Calculated properties

| crystal | space group | system | method | remark | result | observed |
|---|---|---|---|---|---|---|
| rhombohedral Ag₂I₃ | R-3c, no. 167 | at p = 1.5 GPa | rSCAN | - | mean density of states in a window of roughly ±0.2 eV centred on E_F 1.011 states/eV per atom | - |
| CdI2-type FeBr₂ | - | ε_[11-20] = +1%, uniaxial | rev-vdW-DF2 | - | mean density of states in a window of roughly ±0.2 eV centred on E_F 0.959 states/eV per atom; Fermi-surface average of v_F 1.209 10⁵ m/s; spin polarisation in the vicinity of the Fermi level -100 %; maximum local spin moment 3.453 μB; total energy per atom referenced to zero strain 0.439 meV per atom; uniaxial tensile stress (negative in compression) 0.560 GPa | unstrained FeBr2 (CdI2-type, P-3m1): ordered moment = 4.4 μB (for Fe) |
| trigonal HfZrVN₃ | P3m1, no. 156 | under biaxial strain of -1.6% in the (0001) plane | revTPSS | doubtful | mean density of states in a window of roughly ±0.2 eV centred on E_F 0.480 states/eV per atom | - |
| OsBC | P-6m2 | - | LAK | - | mean density of states in a window of roughly ±0.2 eV centred on E_F 0.617 states/eV per atom; Fermi-surface average of v_F 5.594 10⁵ m/s | - |
| orthorhombic Ni₃Ag₃Sn₂ | Pmm2, no. 25 | using the Ni₃Pd₃Sn₂ cell parameters | r²SCAN | - | mean density of states in a window of roughly ±0.2 eV centred on E_F 0.477 states/eV per atom | - |
| tetragonal Ce₂O₂Te | I4/mmm, no. 139 | - | GGA-PBE | doubtful | mean density of states in a window of roughly ±0.2 eV centred on E_F 2.314 states/eV per atom | - |
| CsCl-type TaMo | - | - | revPBE | - | mean density of states in a window of roughly ±0.2 eV centred on E_F 0.656 states/eV per atom; Fermi-surface average of v_F 7.244 10⁵ m/s | - |
| rhombohedral TiMoN | R3m, no. 160 | - | DFT-LDA | - | mean density of states in a window of roughly ±0.2 eV centred on E_F 0.552 states/eV per atom; Fermi-surface average of v_F 3.802 10⁵ m/s | - |
| orthorhombic TiW | Cmmm, no. 65 | - | r²SCAN | - | mean density of states in a window of roughly ±0.2 eV centred on E_F 1.303 states/eV per atom; Fermi-surface average of v_F 4.132 10⁵ m/s | - |
| HfNbSe₄ | - | free-standing 2D crystal | WC | - | mean density of states in a window of roughly ±0.2 eV centred on E_F 0.400 states/eV per atom | - |
| AuNi3 | R-3m | - | GGA-PBE | - | mean density of states in a window of roughly ±0.2 eV centred on E_F 1.426 states/eV per atom; Fermi-surface average of v_F 2.383 10⁵ m/s; spin polarisation in the vicinity of the Fermi level -74.43 %; maximum local spin moment 0.671 μB | - |
| Co2AgCu2 | R-3m | +2.25% shear strain between [0001] and [1-100] | GGA-PBEsol | - | mean density of states in a window of roughly ±0.2 eV centred on E_F 0.557 states/eV per atom; spin polarisation in the vicinity of the Fermi level -45.38 %; maximum local spin moment 1.614 μB; total energy per atom referenced to zero strain 0.842 meV per atom; τ 0.968 GPa | - |
| tetragonal HfZrC₂ | P4/mmm, no. 123 | using the HfTiC₂ cell parameters | r2SCAN+rVV10 | - | mean density of states in a window of roughly ±0.2 eV centred on E_F 0.119 states/eV per atom | - |
| trigonal SrPb₂Si₂ | P-3m1, no. 164 | - | GGA-PBEsol | - | mean density of states in a window of roughly ±0.2 eV centred on E_F 0.258 states/eV per atom; polarization-averaged intraband plasma energy 3.369 eV; basal-plane Drude plasma energy ħω_p 3.940 eV; orientation-averaged ρλ product 31.31 10⁻¹⁶ Ω m²; ρ_0λ within the basal plane 23.87 10⁻¹⁶ Ω m² | - |
| TaMoSe2Te2 | P3m1 | - | PBE+D3(BJ) | - | mean density of states in a window of roughly ±0.2 eV centred on E_F 0.541 states/eV per atom | - |
| TaTiSi2 | P21/m | - | SCAN | - | mean density of states in a window of roughly ±0.2 eV centred on E_F 0.501 states/eV per atom | - |
| Zr2CN | R-3m | -0.5% biaxial strain in the (0001) plane | RPBE | - | mean density of states in a window of roughly ±0.2 eV centred on E_F 0.261 states/eV per atom; Fermi-surface average of v_F 7.998 10⁵ m/s; total energy per atom referenced to zero strain 0.962 meV per atom; average in-plane normal stress (+ tensile, − compressive) -2.510 GPa | - |
| monoclinic PtPd₂NiSi₄ | Pm, no. 6 | under biaxial strain of +1.5% in the (001) plane | GGA-PBE | - | mean density of states in a window of roughly ±0.2 eV centred on E_F 0.282 states/eV per atom; total energy per atom referenced to zero strain 4.147 meV per atom; average in-plane normal stress (+ tensile, − compressive) 3.112 GPa | - |
| hexagonal Ta₂N | P6₃/mmc, no. 194 | using the Re₂N cell parameters | LDA (VWN) | - | mean density of states in a window of roughly ±0.2 eV centred on E_F 0.446 states/eV per atom | - |
| trigonal VPtSSe₃ | P3m1, no. 156 | under biaxial strain of +1.6% in the (0001) plane | DFT-LDA | - | mean density of states in a window of roughly ±0.2 eV centred on E_F 0.428 states/eV per atom; spin polarisation in the vicinity of the Fermi level 71.59 %; maximum local spin moment 1.184 μB | - |
| Mn6IrPd | P-6m2 | -0.8% uniaxial strain along [0001] | GGA-PBEsol | - | mean density of states in a window of roughly ±0.2 eV centred on E_F 0.742 states/eV per atom | - |
| orthorhombic FeCoPdNi | Pmmm, no. 47 | uniaxial ε_[100] = -3%, ε_⊥ = 0 | GGA-PBE | - | mean density of states in a window of roughly ±0.2 eV centred on E_F 0.621 states/eV per atom; spin polarisation in the vicinity of the Fermi level -54.47 %; maximum local spin moment 2.841 μB | - |
| hexagonal SiC | P-6m2, no. 187 | - | revPBE | - | mean density of states in a window of roughly ±0.2 eV centred on E_F 0.284 states/eV per atom; Fermi-surface average of v_F 10.81 10⁵ m/s | - |
| Ba2CdOsO6 | Fm-3m | - | GGA-PBE | - | mean density of states in a window of roughly ±0.2 eV centred on E_F 0.502 states/eV per atom; spin polarisation in the vicinity of the Fermi level 98.98 %; maximum local spin moment 0.853 μB | - |
| monoclinic ZrW₂TaSi₄ | Pm, no. 6 | - | AM05 | - | mean density of states in a window of roughly ±0.2 eV centred on E_F 0.604 states/eV per atom | - |
| hexagonal NbPI | P-6m2, no. 187 | at p = 0.5 GPa | rev-vdW-DF2 | - | mean density of states in a window of roughly ±0.2 eV centred on E_F 0.914 states/eV per atom | - |
| beta-MoB | - | - | optB88-vdW | - | mean density of states in a window of roughly ±0.2 eV centred on E_F 0.454 states/eV per atom; Fermi-surface average of v_F 5.799 10⁵ m/s | - |
| monoclinic Co₂Ni₂GeSi₃ | Pm, no. 6 | under biaxial strain of -4.5% in the (100) plane | rSCAN | - | mean density of states in a window of roughly ±0.2 eV centred on E_F 0.372 states/eV per atom | - |
| B2 NiAl | Pm-3m, no. 221 | ε_[111] = +1%, uniaxial | GGA-PBE | - | mean density of states in a window of roughly ±0.2 eV centred on E_F 0.425 states/eV per atom; Fermi-surface average of v_F 6.931 10⁵ m/s; total energy per atom referenced to zero strain 1.048 meV per atom; uniaxial tensile stress (negative in compression) 2.810 GPa | - |
| HfW2N3 | P-3m1 | - | SCAN | - | mean density of states in a window of roughly ±0.2 eV centred on E_F 0.389 states/eV per atom | - |
| RuRh3 | P63/mmc | - | r²SCAN | - | mean density of states in a window of roughly ±0.2 eV centred on E_F 1.429 states/eV per atom | - |
| half-Heusler IrMnSb | - | - | GGA-PBEsol | - | mean density of states in a window of roughly ±0.2 eV centred on E_F 0.433 states/eV per atom; Fermi-surface average of v_F 4.287 10⁵ m/s; spin polarisation in the vicinity of the Fermi level 66.36 %; maximum local spin moment 3.203 μB | - |